Calculations on NbTaBaO6 in Cm (under uniaxial strain of +0.75% in the [001] direction) with DFT-PBEsol yield a static dielectric constant of 16.

Calculations on AuCaBaSb in F-43m with DFT-PBEsol (remark: doubtful) yield a static dielectric constant of 43.

With DFT-PBEsol, we obtain for RaInO6I in P312 a static dielectric constant of 10.

With r2SCAN+D3(BJ), we obtain for Mg2SiS4 in Fd-3m a static dielectric constant of 11.

Calculations on Ba3SiSe3SO in Cm with DFT-PBEsol yield a static dielectric constant of 13.

Calculations on Al2CdBa2O6 in C2/m with DFT-PBEsol yield a static dielectric constant of 25.

Calculations on Na4OBrI in I4mm with DFT-PBEsol yield a static dielectric constant of 9.

Calculations on NbLaBa2O6 in C2/m with r2SCAN+D3(BJ)-ATM yield a static dielectric constant of 45. In experiments on it, the static permittivity is 45 (Hakki-Coleman resonator).

Calculations on CdZnSe2 in Cm (at a pressure of 1 GPa) with DFT-PBEsol (remark: doubtful) yield a static dielectric constant of 11.

With DFT (r2SCAN), we obtain for 27R-SiC in R3m a static dielectric constant of 10. Measurements on SiC (6H, P63mc) find a static permittivity of 9.66.

With DFT (r2SCAN), we obtain for BaSrHf2O6 in R3 a static dielectric constant of 13.

Calculations on NaLa2TaO6 in P21/c (+2% uniaxial strain along [100]) with DFT (r2SCAN) yield a static dielectric constant of 28.

Calculations on Zn5S4Te in I-4 with DFT (r2SCAN) yield a static dielectric constant of 9.

With DFT-PBEsol, we obtain for In2HgCdF10 in P-1 a static dielectric constant of 9.

Calculations on Ra2LaAsO6 in Fm-3m with DFT-PBEsol yield a static dielectric constant of 22.

With DFT (r2SCAN), we obtain for MgB2SeS3 in Cm a static dielectric constant of 10.

Calculations on AgBGeO4 in I-4 with DFT-PBEsol yield a static dielectric constant of 8.

With DFT-PBEsol, we obtain for orthorhombic V2O5 in Pmmn ((100)-plane biaxial strain: -1.5%) a static dielectric constant of 19. Measurements on unstrained V2O5 (Pmmn) find a static permittivity of 13.8.

Calculations on ScLaNa2SeS3 in Pm ((010)-plane biaxial strain: +2%) with DFT (r2SCAN) yield a static dielectric constant of 19.

With DFT-PBEsol, we obtain for Na2ZnSiTe4 in I-4 a static dielectric constant of 11.

With DFT-PBEsol, we obtain for Ca3Al2GaSi2NbO14 in C2 a static dielectric constant of 22.

With DFT (r2SCAN), we obtain for Ga2Mg3O6 in R3m ((0001)-plane biaxial strain: -2.4%) a static dielectric constant of 10.

With DFT (r2SCAN), we obtain for SnHfO4 in Pnc2 a static dielectric constant of 16.

Calculations on AlIn2ScN4 in I-4 with DFT-PBEsol yield a static dielectric constant of 12.